Calculated properties

Within CHGNet 0.3.0 (machine-learned potential), ordered Hf₀.₅Zr₀.₅N (space group C2/m) (uniaxial strain ∥ [010]: -3.6%, transverse dimensions constant) is found to have an energy relative to the unstrained cell of 14.07 meV/atom and a uniaxial stress, positive in tension of -11.02 GPa.
Within SevenNet-l3i5+D3(BJ) (machine-learned potential), ordered In₀.₅Ga₀.₅As (space group P4̄m2) (fixed InGaP₂ cell) is found to have a lowest optical phonon at the zone centre (negative if imaginary) of 34.43 cm⁻¹.
Within DFT (PBE), Ga₄In₂As₅Sb (space group P3m1) (ε_[112̄0] = +2%, uniaxial) is found to have a volume of 27.6 Å³/atom.
CuAu-ordered CuInS2 (space group P-4m2) (+1% uniaxial strain along [100]) was studied in PET-OMAD-S (machine-learned potential), where its volume equals 20.8 Å³/atom. Experiment gives unstrained CuInS2 (I-42d) a volume of 21.22 Å³/atom (diffraction).